Computed values

1. graphite (C) (#194): optB88-vdW cell volume per atom 9 Å3/atom; vs lab value: volume = 8.82 Å³/atom (diffraction)
2. columbite NiNb<sub>2</sub>O<sub>6</sub>: BLYP cell volume per atom 12 Å3/atom; vs lab value: volume = 11.16 Å³/atom (diffraction)
3. Ba2BiFeS5 (Pnma): HSE06 cell volume per atom 27 Å3/atom; vs lab value: volume = 26.52 Å³/atom (293 K, diffraction)
4. monoclinic B2 H4 O4 (#14): revPBE+D3 cell volume per atom 9 Å3/atom; vs lab value: volume = 8.98 Å³/atom (273 K, diffraction)
5. alpha-WCl<sub>6</sub>: RPBE (remark: it relaxed far from the starting structure) cell volume per atom 45 Å3/atom; vs lab value: volume = 25.50 Å³/atom (diffraction)
6. RhPb (P6/mmm): r2SCAN-L cell volume per atom 21 Å3/atom; vs lab value: volume = 20.61 Å³/atom (diffraction)
7. perovskite LaScO<sub>3</sub>: BLYP cell volume per atom 14 Å3/atom; vs lab value: volume = 13.31 Å³/atom (diffraction)
8. beta-LiAl: r2SCAN+D4 cell volume per atom 16 Å3/atom
9. rutile MnF<sub>2</sub> (#136): PBEsol cell volume per atom 13 Å3/atom; vs lab value: volume = 13.11 Å³/atom (diffraction)
10. cubic I4 Si1 (#205): PBE cell volume per atom 56 Å3/atom; vs lab value: volume = 42.98 Å³/atom (diffraction)
11. tetragonal WSi<sub>2</sub>: RPBE cell volume per atom 14 Å3/atom; vs lab value: volume = 13.48 Å³/atom (diffraction)
12. cubic Fe2 Sn1 V1 (#225): PET-OMat (a learned potential that was trained on PBE), at its own relaxed structure and not DFT's cell volume per atom 13 Å3/atom; vs lab value: volume = 13.23 Å³/atom (diffraction)
13. antifluorite K<sub>2</sub>O: revPBE cell volume per atom 24 Å3/atom; vs lab value: volume = 22.22 Å³/atom (diffraction)
14. spinel CdIn2O4 (Fd-3m): HSE06 cell volume per atom 14 Å3/atom; vs lab value: volume = 13.75 Å³/atom (diffraction)
15. mixed-valence perovskite CsAuBr₃: r2SCAN+D4 cell volume per atom 34 Å3/atom
16. chalcopyrite ZnGeAs<sub>2</sub>: vdW-DF3-opt2 cell volume per atom 23 Å3/atom; vs lab value: volume = 22.40 Å³/atom (diffraction)
17. monoclinic Cl1 In1 S4 Sb2 (#12): r2SCAN0 cell volume per atom 25 Å3/atom; vs lab value: volume = 24.32 Å³/atom (293 K, diffraction)
18. C15 CaAl<sub>2</sub> (#227): r2SCAN+D3 cell volume per atom 21 Å3/atom; vs lab value: volume = 21.49 Å³/atom (diffraction)
19. Ni2In-type MnPtGa: B3LYP cell volume per atom 16 Å3/atom; vs lab value: volume = 15.08 Å³/atom (diffraction)
20. orthorhombic B3 Cs1 Ge1 O7 (#33): PBE cell volume per atom 15 Å3/atom; vs lab value: volume = 13.69 Å³/atom (293 K, diffraction)
21. CuFeSe2 (P-42m): LAK cell volume per atom 23 Å3/atom; vs lab value: CuFeSe2 (P-42c): volume = 21.12 Å³/atom (diffraction)
22. hexagonal H9 K2 Re1 (#189): RPBE cell volume per atom 14 Å3/atom; vs lab value: volume = 12.30 Å³/atom (diffraction)
23. orthorhombic Cs3 Cu2 I5 (#62): BLYP (remark: it relaxed far from the starting structure) cell volume per atom 52 Å3/atom; vs lab value: volume = 42.61 Å³/atom (diffraction)
24. hexagonal Lu (#194): OFR2 cell volume per atom 28 Å3/atom; vs lab value: volume = 29.50 Å³/atom (diffraction)